According to r2SCAN, the (10-10) Ca$_{2}$RhIn$_{3}$ surface (P6$_{3}$/mmc) (15.3 Å film) has a mean nearest-neighbor separation of 2.971 angstrom, a separation of the film's two opposite outermost atomic planes of 13.93 angstrom and a shortest nearest-neighbor distance of 2.783 angstrom.
At the EAM (force field) level, FeCo$_{4}$ (I4/m) shows an atomic volume of 11.2 A^3/atom.
According to PBEsol+DMFT, Cu substituting for Co (site 1 of 5) in Ru4IrCo5 (P3m1) (20% Cu) has a highest long-lived on-site d-electron moment in the paramagnetic (PM) phase of 0.873 μB and a largest equal-time local magnetic moment of any d shell of 1.660 μB.
According to SCAN, FrKCl2 (R-3m) has a computed widest DOS gap near the Fermi level E$_{F}$ of 5.054 eV and a computed E$_{gap}$ (HOMO-LUMO) of 5.054 eV.
According to PBEsol, a neutral Hf vacancy in HfTiSb (P4/nmm) (24-atom cell) has a density of electronic states g(E) within roughly 0.4 eV on either side of the Fermi level of 0.731 states/eV per atom.
According to PBEsol+DMFT, V$_{\mathrm{N}}^{×}$ (5-fold site) in Mg$_{3}$MnN$_{3}$ (Cmcm) (28-atom cell) has a highest long-lived on-site d-electron moment in the paramagnetic (PM) phase of 4.109 μB and a largest equal-time local magnetic moment of any d shell of 4.221 μB.
At the r2SCAN level, Bi$_{\mathrm{Ta}}$ (7-fold site) in Ta$_{3}$B$_{4}$ (Immm) (1 in 15) shows a density of electronic states g(E) within roughly 0.4 eV on either side of the Fermi level of 0.269 states/eV per atom.
According to MACE-MPA-0 (machine-learned potential), chalcopyrite CuBSe$_{2}$ has an atomic volume of 17.6 A^3/atom.
According to r²SCAN+D3(BJ), As$_{\mathrm{S}}$ (site 6 of 8) in ordered HfS$_{1.6}$Se$_{0.4}$ (P3m1) (1 in 24) has a computed E$_{gap}$ (HOMO-LUMO) of 0.000 eV and a computed widest DOS gap near the Fermi level E$_{F}$ of 0.289 eV. In the lab, undoped HfS1.6Se0.4 (alloy, P-3m1) shows a band gap of 1.73 eV (300 K, optical absorption edge).
According to HSE06, the (100) CaNi$_{2}$O$_{5}$ surface (Pmmn) (7.2 Å film) has a computed bandgap of 2.14 eV.
According to MS0, Nb$_{\mathrm{Ta}}^{×}$ in ordered Ta$_{0.125}$Nb$_{0.875}$ (I4/mmm) (32-atom cell) has a density of electronic states g(E) within roughly 0.4 eV on either side of the Fermi level of 1.407 states/eV per atom.
According to PBEsol, a neutral Ge vacancy (next to 2 C) in Ge2C (P21) (24-atom cell) has a density of electronic states g(E) within roughly 0.4 eV on either side of the Fermi level of 0.213 states/eV per atom.
At the HSE06+D3 level, a sheet of CuC$_{3}$NH$_{4}$I (P-1) (2 layers) shows a computed direct band gap of 2.409 eV.
According to PBEsol, Li$_{6}$Be$_{3}$SiGe$_{2}$ (Imm2) has an atomic volume of 12.1 A^3/atom.
According to SCAN, Ta$_{4}$Ni$_{3}$PtSi$_{4}$ (P-43m) has a density of electronic states g(E) within roughly 0.4 eV on either side of the Fermi level of 0.772 states/eV per atom.
At the rMS-RPBEl level, Zr2SOH2Br2 (Pm) (remark: doubtful: it includes the strain energy of another functional's geometry) shows a formation energy referenced to the R3m phases of ZrSHBr and ZrOHBr of -7.186 meV per atom.